Calculated properties

Q: What does PBEsol give for BaIn2Te4 [I422]?
A: The E_f is -0.74 eV per atom.

Q: What does M06-SX give for SbI2 [C2/m]?
A: The calculated minimum direct energy gap is 1.267 eV.

Task: estimate the HSE12s result for Mg3Cd2ZnTe6 [P-4m2] ([001] axis strained uniaxially by +1.5%).
Answer: calculated minimum direct energy gap 2.366 eV

Q: What does vdW-DF2 give for Zr2TaS5Te [Cm] (+1% biaxial strain in the (001) plane, other dimensions held)?
A: The density of states within about 0.2 eV of the Fermi energy is 0.436 states/eV per atom.

Task: estimate the PBEsol result for CsPCl6 [F-43m].
Answer: E_f -1.05 eV per atom

Task: estimate the M11-L result for Ni4BSi [P4/mmm].
Answer: density of states within about 0.2 eV of the Fermi energy 0.334 states/eV per atom

Task: estimate the r2SCAN result for FePd3Ni4 [I4/mmm].
Answer: magnetic moment 0.91 μ_B/atom

Q: What does PBEsol give for V6MnCo [Cmmm] (Cmmm order)?
A: The density of states within about 0.4 eV of the Fermi energy is 0.872 states/eV per atom and the ΔE relative to the P4/mmm configuration is -0.304 meV atom⁻¹.

Q: What does r2SCAN+D3(BJ) give for C4H10NO5Re [Pca21] (at 1 GPa) (remark: doubtful)?
A: The hole effective mass (harmonic mean over directions) is 7.384 m₀.

Task: estimate the LDA result for SrTiF6 [Fm-3m] (remark: doubtful).
Answer: hole effective mass (harmonic mean over directions) 6.189 m₀

Task: estimate the PET-MAD-S 1.6 (machine-learned potential) result for IrS2 [Pa-3].
Answer: volume 15.6 Å3/atom
In experiments on IrS2 (Pnma), the volume is 16.54 Å³/atom (diffraction).

Q: What does HSE06 give for Ti6AlGa2N3 [C2/m] (C2/m ordering, 33% unlike pairs) (remark: doubtful: it includes the strain energy of another functional's geometry)?
A: The energy relative to the C2/m ordering with 67% unlike pairs is -0.757 meV atom⁻¹.

Task: estimate the HSE06 result for PbO2 [I4_1/amd].
Answer: a 4.200 angstrom, unit-cell parameter c 10.69 angstrom, volumetric mass density 8.428 g/cc and mean nearest-neighbor separation 2.153 angstrom
Experimentally, PbO2 (phase not stated) has a density of 9375 kg/m³ (tetragonal).

Task: estimate the r2SCAN result for YP [Fm-3m].
Answer: volume 22.9 Å3/atom
When it is measured, the volume is 22.69 Å³/atom (diffraction).

Q: What does OFR2 give for PbMgSSe [P2/m] (remark: doubtful: it includes the strain energy of another functional's geometry)?
A: The E_f is -0.88 eV per atom.

Task: estimate the AM05 result for Ta2CrMn3 [R-3m] (120-degree spin ordering) (remark: doubtful: it includes the strain energy of another functional's geometry).
Answer: energy relative to the solution from a ferromagnetic initial guess 7.453 meV per Mn atom

Q: What does PBEsol give for AlSc6InN8 [C2/m]?
A: The average electron effective mass is 0.27 m₀.

Q: What does r2SCAN give for HfSi4C4Sn [Cm] ((001) in-plane biaxial strain of +3%)?
A: The d_max from Si to its first coordination shell is 1.963 angstrom and the (001) out-of-plane strain is -2.424 %.

Q: What does PBEsol give for Ba3CaTi4O10 [I4/mmm]?
A: The lowest optical-branch frequency at the BZ center (negative for an imaginary mode) is -110.8 cm-1.

Q: What does HSE06 give for K3TeO3F3 [R3] (+3% biaxial (0001) strain at constant perpendicular cell length)?
A: The average electron effective mass is 0.67 m₀.

Task: estimate the HSE06 result for Au5Zn [P-62m] (-1.5% uniaxial strain along [0001]).
Answer: calculated E_g 0.00 eV

Task: estimate the TM result for Cu2Cr3TaS8 [R-3m] (spins parallel).
Answer: calculated E_g 0.00 eV

Task: estimate the SevenNet-0 (machine-learned potential) result for KZnInCl6 [P312].
Answer: lowest optical-branch frequency at the BZ center (negative for an imaginary mode) 56.64 cm-1

Q: What does HSE06 give for Cu5S [C2/m] (remark: doubtful: it relaxed to a cell whose proportions differ from the given one's by over 8%)?
A: The lowest optical-branch frequency at the BZ center (negative for an imaginary mode) is -116.0 cm-1.

Task: estimate the HSE06 result for IrPt2Cu3 [Pmmm].
Answer: elastic-constant Debye temperature T_D 304.2 K

Task: estimate the rev-vdW-DF2 result for LiSbS [P2_1/m].
Answer: K_0 31 GPa

Q: What does HSE06 give for InAlPAs [P3m1]?
A: The calculated minimum direct energy gap is 1.622 eV and the hole effective mass (harmonic mean over directions) is 0.239 m₀.

Q: What does PET-OMat-S (machine-learned potential) give for LaY5Sb6 [C2/m]?
A: The lowest optical-branch frequency at the BZ center (negative for an imaginary mode) is 64.98 cm-1.

Q: What does PBEsol give for ThSF2 [Pmmn]?
A: The volume is 15.8 Å3/atom.

Q: What does PET-OMat-S (machine-learned potential) give for Mo4GaTe4Se4 [F-43m] (-0.75% biaxial strain in the (001) plane)?
A: The volume is 23.5 Å3/atom.
In the lab, unstrained Mo4GaTe4Se4 (F-43m) shows a volume of 23.03 Å³/atom (diffraction).

Task: estimate the HISS result for hexagonal close-packed Ar (under 4 GPa).
Answer: calculated E_g 11.79 eV
Experiment gives Ar (solid, Fm-3m) at ambient pressure a band gap of 14.16 eV (4.2 K, exciton absorption series limit).

Task: estimate the DD-RSH-CAM result for C6HBr2N3O6 [C2] (at 3 GPa).
Answer: calculated E_g 4.37 eV